* In3B2As5 [R3m]: PET-OMat-S (machine-learned potential) formation energy 0.2 eV per atom
* monoclinic MgZn2O3 [C2/m, #12], -0.75% biaxial strain in the (001) plane: GGA-PBEsol (remark: doubtful) hole mass (harmonic mean over directions) 0.928 m_e
* WMoN2 [Pnnm]: LDA (remark: doubtful: the cells may differ in a second way, such as a distortion that only some of them made, so their differences needn't come from the stated change) volume 10 Å³ per atom
* rhombohedral BiFeS3 [R3m, #160], at 2 GPa: SevenNet-0 (machine-learned potential) volume 19 Å³ per atom
* orthorhombic Rb2PbO3 [Cmcm, #63], +0.8% uniaxial strain along [100]: PBE+D3 theoretical band gap 1.1 eV
* rhombohedral TiNbCSi [R3m, #160]: vdW-DF2 density of states within about 0.2 eV of the Fermi level 0.602 states/eV per atom, mean Fermi velocity 4.151 10⁵ m/s
* 21R-SiC, -0.75% uniaxial strain along [1-100]: GGA-PBEsol theoretical smallest direct gap 2.823 eV; vs experimental value: unstrained SiC (3C, F-43m): smallest direct gap = 5.8 eV (X5v-X1c critical point transition, assigned with band calculation, reflectivity)
* SrMg2Bi2 [P-3m1], on the lattice of CaMg2Bi2: PET-OMat-S (machine-learned potential) shear modulus (Hill average) 22.92 GPa, Young's modulus (Hill average) 58.65 GPa, elastic constant C11 77.37 GPa, elastic constant C12 30.64 GPa, elastic constant C13 29.47 GPa, elastic constant C33 66.41 GPa
* orthorhombic Pb2ZrTiO6 [Pmm2, #25]: GGA-PBE (remark: doubtful) hole mass (harmonic mean over directions) 0.542 m_e
* tetragonal NbCo2Pt [P4/mmm, #123]: r²SCAN density of states within about 0.2 eV of the Fermi level 0.311 states/eV per atom, mean Fermi velocity 3.841 10⁵ m/s, spin polarisation near the Fermi level -53.83 %, largest spin moment on one atom 0.753 μB
* tetragonal Hg3ZnTe4 [P-4m2, #115], -1.2% biaxial strain in the (001) plane: HSE theoretical band gap 0.2 eV
* trigonal TiS2 [P-3m1, #164], -3% biaxial strain in the (0001) plane: GFN1-xTB (tight binding) (remark: doubtful: it relaxed to a cell whose proportions differ from the given one's by over 8%) lowest optical phonon at the zone centre (negative if imaginary) 236.6 cm⁻¹
* InGaN2 [P-4m2]: PBE+D3(BJ) (remark: doubtful: the gap is so narrow that the bands may be inverted) hole mass (harmonic mean over directions) 0.103 m_e
* orthorhombic MnFe2Pt3Ni6 [Pmm2, #25], +4.5% shear strain between [001] and [100]: r²SCAN density of states within about 0.4 eV of the Fermi level 0.510 states/eV per atom, spin polarisation near the Fermi level -40.33 %, largest spin moment on one atom 3.711 μB
* cubic perovskite AgTaO3: HSE06@PBE theoretical band gap 3.4 eV
* Hg2Zn6S7Se [P3m1], +2% biaxial strain in the (11-20) plane: HSE06@PBE theoretical smallest direct gap 1.482 eV
* Bi2SeTe2, sheet: GGA-PBEsol (remark: doubtful) electron affinity 4.8 eV
* cubic CaSO4 [F-43m, #216], -0.5% uniaxial strain along [001]: GGA-PBEsol (remark: doubtful: differences from other cells or methods may come from unequal k-meshes, smearings or other settings) lowest optical phonon at the zone centre (negative if imaginary) -35.69 cm⁻¹
* hexagonal TaSe2 [P6_3/mmc, #194], on the lattice of TaS2: PBE+D3(BJ) lowest optical phonon at the zone centre (negative if imaginary) 43.78 cm⁻¹
* awaruite (Ni3Fe): r²SCAN density of states within about 0.2 eV of the Fermi level 0.600 states/eV per atom, mean Fermi velocity 3.811 10⁵ m/s, spin polarisation near the Fermi level -58.01 %, largest spin moment on one atom 3.192 μB; vs experimental value: ordered moment = 2.75 μB (for Fe, neutron diffraction)
* trigonal MgCdZn2O4 [P3m1, #156], +2.25% biaxial strain in the (11-20) plane: GGA-PBE energy relative to the unstrained cell 6.573 meV/atom, mean in-plane stress, positive in tension 3.928 GPa
* NaCl-type ScS: LDA bulk modulus 119 GPa
* monoclinic FeTaO2S2 [P2/m, #10]: GGA-PBEsol mean distance from the S site to its 3 nearest neighbours 2.298 Å
* layered LiNbO2, +1% biaxial strain in the (11-20) plane, other dimensions held: HSE06@PBE theoretical smallest direct gap 2.326 eV